Within DFT-HSE06, Ca3BiI3 (Pm-3m) is found to have a calculated minimum direct band gap of 1.99 eV, a calculated E_g^SOC of 1.47 eV and a calculated min. direct gap (incl. SOC) of 1.47 eV.
Pa2Se4Br (No. 46) was studied in r2SCAN+rVV10, where its number of electrons in occupied 6d states per Pa atom equals 2.6, its number of electrons in occupied 5f states per Pa atom equals 1.7, its protactinium 5f band centre (filled states only, Fermi level at zero) equals -1.94 eV, its number of electrons in occupied 4p states per Se atom equals 4.2, its selenium 4p band centre (filled states only, Fermi level at zero) equals -3.16 eV and its number of electrons in occupied 4p states per Br atom equals 5.1.
BaCu3Zn2 (No. 63) was studied in DFT-r2SCAN, where its plasma frequency equals 3.72 eV, its Fermi velocity v_F (rms) equals 4.72 ×10⁵ m/s, its product of resistivity and mean free path equals 18.3 ×10⁻¹⁶ Ω m², its minimum unscreened plasma frequency equals 2.90 eV, its largest principal value of ω_p equals 4.24 eV and its resistivity scaling figure of merit ρλ for the best axis equals 14.9 ×10⁻¹⁶ Ω m².
Within DFT-HSE06, Eu2SiO4 (Pnma) is found to have a calculated minimum direct band gap of 2.19 eV. Measurements on Eu2SiO4 (P21/c) find a band gap of 2.5 eV (295 K, optical absorption edge).
Ag2Zn2Ga5 (No. 2) was studied in DFT-r2SCAN, where its ρλ along the worst axis equals 19.0 ×10⁻¹⁶ Ω m².
Within r2SCAN+rVV10, GeSCl2 (No. 52) is found to have a shear modulus of 5.6 GPa, an elastic modulus of 13.4 GPa, a Poisson's ratio ν of 0.20, a mass density of 2.72 g/cm^3, a bulk modulus of elasticity of 7.3 GPa and a universal anisotropy index A^U of 0.79.
Within DFT-r2SCAN, LaPd2AlSn (No. 129) is found to have a ⟨q_Bader⟩(La) of 1.61 e, a ⟨q_Bader⟩(Pd) of -1.58 e, a ⟨q_Bader⟩(Al) of 1.50 e and a ⟨q_Bader⟩(Sn) of 0.06 e.
NbRu2Pd (No. 123) was studied in DFT-r2SCAN, where its d_NN(Nb–Ru) equals 2.74 angstrom and its d_NN(Ru–Pd) equals 2.74 angstrom.
Within DFT-r2SCAN, YScSn2 (No. 26) is found to have a shear modulus of 40.3 GPa, an elastic modulus of 102 GPa, a Poisson's ratio ν of 0.26, a mass density of 5.99 g/cm^3, a bulk modulus of elasticity of 72.0 GPa and a universal anisotropy index A^U of 0.51.
Within DFT-r2SCAN, PdCuZn (No. 11) is found to have an ε″ (interband, 0.5 eV) of 33, an ε″ (interband, 0.75 eV) of 17, an ε″ (interband, 1 eV) of 9.3, an ε″ (interband, 1.25 eV) of 8.7, an ε″ (interband, 1.5 eV) of 9.9 and an ε″ (interband, 2 eV) of 13.
C12H12MnN10O2S2 (No. 14) was studied in r2SCAN+rVV10, where its number of electrons in occupied 3d states per Mn atom equals 5.2, its centre of gravity of the occupied Mn 3d states with respect to the top of the valence band equals -1.77 eV, its number of electrons in occupied 2p states per C atom equals 2.2, its centre of gravity of the occupied C 2p states with respect to the top of the valence band equals -6.42 eV, its number of electrons in occupied 2p states per O atom equals 5.0 and its centre of gravity of the occupied O 2p states with respect to the top of the valence band equals -5.90 eV.
Within DFT-r2SCAN, YAgO (No. 64) is found to have a plasma frequency of 4.28 eV, a Fermi velocity v_F (rms) of 6.16 ×10⁵ m/s, a product of resistivity and mean free path of 18.9 ×10⁻¹⁶ Ω m², a minimum unscreened plasma frequency of 1.82 eV, a largest principal value of ω_p of 5.11 eV and a resistivity scaling figure of merit ρλ for the best axis of 14.1 ×10⁻¹⁶ Ω m².
Ba3Ta5O15 (P4/mbm) was studied in DFT-r2SCAN, where its DOS(E_F) equals 0.10 per eV per atom.
Within r2SCAN+rVV10 shifted to the HSE06 gap, H2S (Pbcm) is found to have a RI at 589 nm (along a) of 1.76, a n (E ∥ b, λ = 589 nm) of 1.81 and an index of refraction for c-polarized light (589 nm) of 1.80. Measurements on H2S (Pbcm) find a refractive index of 1.633 (film, at 670 nm, 80 K, two-angle laser interferometry).
Rb2F3 (No. 36) was studied in DFT-HSE06, where its calculated minimum direct band gap equals 2.44 eV.
Within DFT-r2SCAN, YCu2Zn2 (No. 139) is found to have a real part of the dielectric function at 633 nm of -14 and an imaginary part of the dielectric function at 633 nm of 7.6.
Within r2SCAN+rVV10, Cs2P3 (No. 69) is found to have a first-neighbor distance r(P–P) of 2.15 angstrom and a d_NN(Cs–P) of 3.58 angstrom.
CdZnGeSe4 (No. 82) was studied in r2SCAN+rVV10 shifted to the HSE06 gap, where its calculated absorption onset relative to the band gap equals 0.06 eV, its E_onset (direct absorption, α = 10/μm) equals 2.69 eV, its absorption coefficient at 589 nm from direct transitions equals 2.2 per μm and its theoretical maximum power conversion efficiency of a 0.5 μm thick solar cell from direct absorption equals 23.2 %.
Y3BiAs (No. 62) was studied in r2SCAN+rVV10, where its number of electrons in occupied 4s states per As atom equals 1.5, its arsenic 4s band centre (filled states only, Fermi level at zero) equals -11.23 eV, its number of electrons in occupied 4p states per As atom equals 3.8 and its arsenic 4p band centre (filled states only, Fermi level at zero) equals -3.26 eV.
Within DFT-r2SCAN, CsCl-type LaMg is found to have a mean atoms-in-molecules (AIM) basin volume for La of 32.9 Å^3 and a mean atoms-in-molecules (AIM) basin volume for Mg of 30.1 Å^3.
Rb4CdU3O12 (No. 229) was studied in r2SCAN shifted to the HSE06 gap with spin–orbit coupling, where its E_onset (direct absorption, α = 10/μm) equals 4.26 eV, its absorption coefficient at 589 nm from direct transitions equals 0.00 per μm and its theoretical maximum power conversion efficiency of a 0.5 μm thick solar cell from direct absorption equals 0.9 %.
Within DFT-r2SCAN, NbVGe2Sb2 (No. 99) is found to have a stiffness coefficient c11 of 236 GPa, a stiffness coefficient c12 of 75.4 GPa, a stiffness coefficient c13 of 66.1 GPa, a stiffness coefficient c33 of 269 GPa, a stiffness coefficient c44 of 92.1 GPa and a stiffness coefficient c66 of 115 GPa.
Within r2SCAN+rVV10 shifted to the HSE06 gap, BaCdBiF (No. 129) is found to have a calculated absorption onset relative to the band gap of 0.77 eV, an E_onset (direct absorption, α = 10/μm) of 2.31 eV, an absorption coefficient at 589 nm from direct transitions of 4.2 per μm and a theoretical maximum power conversion efficiency of a 0.5 μm thick solar cell from direct absorption of 11.8 %.
Within DFT-r2SCAN, La2ZrIr4Ga3 (P-4m2) is found to have a partial DOS of La 5d states at E_F per eV and La atom of 0.58, a partial DOS of La 4f states at E_F per eV and La atom of 0.073, a partial DOS of Zr 4d states at E_F per eV and Zr atom of 0.71, a partial DOS of Ir 5d states at E_F per eV and Ir atom of 0.33, a partial DOS of Ga 4s states at E_F per eV and Ga atom of 0.058 and a partial DOS of Ga 4p states at E_F per eV and Ga atom of 0.38.
Within DFT-r2SCAN, Mg3Au2Ge (No. 123) is found to have a partial DOS of Au 5d states at E_F per eV and Au atom of 0.047, a partial DOS of Ge 4s states at E_F per eV and Ge atom of 0.059 and a partial DOS of Ge 4p states at E_F per eV and Ge atom of 0.49.
Tl4CaPu3O12 (No. 229) was studied in DFT-r2SCAN, where its V/N equals 15.9 Å³/atom.
C15H17F2NO2 (No. 4) was studied in r2SCAN+rVV10, where its hole effective mass along the b axis equals 3.5 m_e and its effective mass of holes at an angle of 2° to [10−1] equals 30 m_e.
AlWO4 (No. 12) was studied in r2SCAN+U, where its shear modulus equals 153 GPa, its elastic modulus equals 385 GPa, its Poisson's ratio ν equals 0.26, its mass density equals 7.67 g/cm^3, its bulk modulus of elasticity equals 263 GPa and its universal anisotropy index A^U equals 0.83. In experiments on it, the density is 7.69 g/cm³ (single crystal).
Within r2SCAN+rVV10, Ac4NiRhBr2 (No. 10) is found to have a ρλ along the worst axis of 250 ×10⁻¹⁶ Ω m².
Within r2SCAN+U shifted to the HSE06 gap, RbAlVF6 (No. 74) is found to have a static index of refraction (electronic only) of 1.43, an ion-clamped dielectric constant of 2.06, a refractive index n (λ = 589 nm) of 1.44, a Δn (long-wavelength limit) of 0.012, a birefringence at 589 nm of 0.014 and a V-number of 88.
Al2(B3O7)(OH) (No. 62) was studied in DFT-r2SCAN, where its number of electrons in occupied 2p states per O atom equals 5.0 and its centre of gravity of the occupied O 2p states with respect to the top of the valence band equals -2.59 eV.
Within DFT-r2SCAN, the 193Ir Mössbauer spectrum of Ac2AgIrO8 (P-1) is found to have an Ir Mössbauer isomer shift with respect to iridium metal of 1.40 mm/s.